Simulation summary

Q: What does r²SCAN+D3(BJ) give for a (110)-oriented CdMgSSe surface [Pmn21, no. 31] (10.8 Å film)?
A: The computed direct band gap is 2.529 eV.

Task: estimate the BEEF-vdW result for aluminum at the platinum position (11-fold site) in Pt6LaGe3Si [P-6m2, no. 187] (1 in 18).
Answer: near-Fermi-level density of states (DOS, window half-width ≈ 0.4 eV) 0.438 states/eV per atom

Task: estimate the r²SCAN+SOC result for a neutral Ti vacancy (3-fold site) in Ti7As2S2 [Imm2] (33-atom cell, from the pure elements) (remark: doubtful: it includes the strain energy of another functional's geometry).
Answer: energy of formation 2.56 eV

Task: estimate the GGA-PBEsol result for copper at the silver position in AgPd5Y2 [I4/mmm, no. 139] (1 in 4) (remark: doubtful).
Answer: near-Fermi-level density of states (DOS, window half-width ≈ 0.4 eV) 0.177 states/eV per atom

Task: estimate the r²SCAN result for platinum at the palladium position in Pd2MgCaSi2 [P-3m1, no. 164] (1 in 18).
Answer: near-Fermi-level density of states (DOS, window half-width ≈ 0.4 eV) 0.382 states/eV per atom

Q: What does PET-OMAD-S (machine-learned potential) give for HgGe2S2 [R-3m] (remark: without LO-TO splitting)?
A: The highest Γ-point phonon frequency is 331 1/cm.

Q: What does GGA-PBEsol give for aluminum at the carbon position (site 1 of 2) in Si6C [R3m, no. 160] (1 in 8)?
A: The near-Fermi-level density of states (DOS, window half-width ≈ 0.4 eV) is 0.149 states/eV per atom.

Q: What does vdW-DF-cx give for the (11-20) surface of BaPdO3 [P63mc] (8.5 Å film) (remark: doubtful: it includes the strain energy of another functional's geometry)?
A: The surface energy per unit area is 1.01 J/m².

Task: estimate the PBEsol+DMFT result for La2Mn2O3Se2 [I4/mmm] (remark: not the ground state).
Answer: largest lasting magnetic moment of any d shell in the paramagnetic regime 4.731 μB and largest instantaneous d-shell moment m_inst 4.759 μB

Task: estimate the WC result for CuAu2 [Pnma, no. 62].
Answer: near-Fermi-level density of states (DOS, window half-width ≈ 0.4 eV) 0.316 states/eV per atom

Q: What does r²SCAN+rVV10 give for WHfTeS3 [Cm]?
A: The E_f is -0.96 eV/atom.

Q: What does r²SCAN give for Pb3SnIr4 [Imm2, no. 44]?
A: The near-Fermi-level density of states (DOS, window half-width ≈ 0.4 eV) is 0.483 states/eV per atom and the formation energy referenced to the P63/mmc phases of IrSn and IrPb is 2.140 meV atom⁻¹.

Task: estimate the r²SCAN0 result for GaAl3Te10 [P1, no. 1] (remark: doubtful: it includes the strain energy of another functional's geometry).
Answer: formation energy referenced to the C2/m phases of Al2Te5 and Ga2Te5 0.578 meV atom⁻¹

Q: What does PET-OMAD-S (machine-learned potential) give for germanium at the arsenic position in rock salt indium(III) arsenide (1 in 16)?
A: The substitution energy E_sub is 0.59 eV.

Measurements on TlNdS2 (R-3m) find a = 4.129, c = 22.22 Å (diffraction).
Q: What does GGA-PBEsol give for TlNdS2 [R-3m, no. 166]?
A: The unit cell dimension a is 4.108 Å, the cell parameter along the c axis is 21.80 Å, the volumetric mass density is 6.452 g/cm3, the ⟨dNN⟩ is 2.898 Å and the shortest interatomic distance is 2.796 Å.

Q: What does GGA-PBEsol give for a neutral titanium-site vacancy (site 2 of 2) in Ir2TaTi5 [P-4m2, no. 115] (32-atom cell)?
A: The near-Fermi-level density of states (DOS, window half-width ≈ 0.4 eV) is 1.145 states/eV per atom.

Q: What does EAM (force field) give for a (010)-oriented Mo5Ti3 surface [C2/m, no. 12] (11.2 Å film)?
A: The surface energy per unit area is 1.86 J/m².

Task: estimate the GGA-PBEsol result for phosphorus at the antimony position (next to 1 Al, 2 Ga and 1 In) in AlGa4InSb6 [P2, no. 3] (1 in 24).
Answer: substitution energy E_sub -0.32 eV

Task: estimate the HSE result for the (11-20) surface of Mg2PtAl [P63/mmc] (10.9 Å film).
Answer: near-Fermi-level density of states (DOS, window half-width ≈ 0.2 eV) 0.345 states/eV per atom

Q: What does mBEEF give for Al4In4N2As5P [Cm, no. 8] (remark: doubtful: it includes the strain energy of another functional's geometry)?
A: The formation energy referenced to the Amm2 phases of In2Al2NAs3 and In2Al2NP3 is 3.655 meV atom⁻¹.

Q: What does r²SCAN give for Bi substituting for Po in ThOPo [P4/nmm] (1 in 8)?
A: The computed energy of the lowest unoccupied state relative to the highest occupied state is 0.000 eV.

Q: What does MS-B86bl give for Co3Ti4 [P63/m, no. 176]?
A: The near-Fermi-level density of states (DOS, window half-width ≈ 0.4 eV) is 0.638 states/eV per atom.

Task: estimate the HSE result for fluorine at the oxygen position (next to 2 Y) in barium yttrium oxide (BaY2O4) [Cmcm, no. 63] (1 in 16).
Answer: computed largest gap near EF 4.159 eV and computed energy of the lowest unoccupied state relative to the highest occupied state 0.000 eV

Task: estimate the MACE-MPA-0 (machine-learned potential) result for CoFe6Ge [C2/m, no. 12].
Answer: mean atomic volume 11.9 Å³/atom